Calculated properties

| Formula | Symmetry | Case | Functional | Remark | Result | observed |
|---|---|---|---|---|---|---|
| NiBaO2 | Cmcm, orthorhombic | (100) in-plane biaxial strain of +1.6% | PBEsol | doubtful: two programs disagree under PBEsol | energy difference ΔE with respect to the unstrained lattice 4.111 meV per atom | - |
| Cu5Ni3 | P4mm, tetragonal | +2% uniaxial strain parallel to [110] | r²SCAN | - | a-axis lattice constant 3.566 Å; lattice constant c 6.984 Å; calculated density 9.236 g cm⁻³; average nearest-neighbour interatomic distance 2.475 Å; shortest center-to-vertex distance in the Ni coordination polyhedron 2.453 Å; distance from nickel to the furthest atom in its first coordination sphere 2.544 Å | - |
| ZnN3 | P21/c | - | vdW-DF-cx | - | volume per atom 13.1 Å^3/atom | - |
| IrCoFe6Ti8 | I4/mmm, tetragonal | - | PBEsol | - | C13 141.8 GPa; C33 352.9 GPa; C44 77.43 GPa; maximum spin magnetic moment on a single atom 0.934 Bohr magnetons; Poisson's ratio (Voigt–Reuss–Hill average) 0.313; longitudinal wave velocity of the polycrystalline aggregate 6.458 km s⁻¹ | - |
| LuSe5 | Cmcm, orthorhombic | - | r²SCAN+D3(BJ) | - | volume per atom 26.7 Å^3/atom | - |
| PdCoFeV | Pmmm, orthorhombic | - | PET-OMat-S (machine-learned potential) | without LO-TO splitting | highest optical phonon frequency at Γ 249 cm^-1 | - |
| PbTeO3 | P21/c | - | MACE-MPA-0 (machine-learned potential) | - | lowest zone-center optical phonon frequency (negative if imaginary) 36.70 cm^-1 | - |
| Pb4CdS4Te | I4/m | +1% uniaxial strain along [100] | MS1 | - | theoretical minimum vertical band gap 1.160 eV | - |
| AlGaZnS4 | I-4, tetragonal | +2.4% biaxial strain parallel to (001), zero out-of-plane strain | r²SCAN | - | harmonic average of the effective mass of holes over crystal directions 0.688 m0; energy difference ΔE with respect to the unstrained lattice 7.259 meV per atom; average in-plane normal stress (+ tensile, − compressive) 2.364 GPa | - |
| Bi2Ca6O | Fm-3m, cubic | - | r²SCAN | - | calculated density 4.538 g cm⁻³; average nearest-neighbour interatomic distance 2.670 Å; a-axis lattice constant 9.957 Å; Bi-site bond length averaged over the 12 nearest neighbours 3.521 Å | - |
| C16H24F4CuN2 | C2, monoclinic | - | rVV10 | - | formation energy -0.41 eV per atom | - |
| PuNaCO5 | P63/mmc, hexagonal | - | HSE06 | - | theoretical bandgap 4.39 eV | - |
| TlSe-type GaInTe2 | - | (100) in-plane biaxial strain of -2% | r²SCAN | - | volume per atom 30.2 Å^3/atom | - |
| Pt7Ge4 | Imm2 | - | r²SCAN | - | formation energy -0.28 eV per atom | - |
| NiCoCr6Nb2Zr2 | P2/m, monoclinic | - | r²SCAN | - | volume per atom 14.0 Å^3/atom | - |
| Ba2MgB2O6 | R-3m | - | WC | - | volume per atom 12.3 Å^3/atom | volume = 12.38 Å³/atom (diffraction) |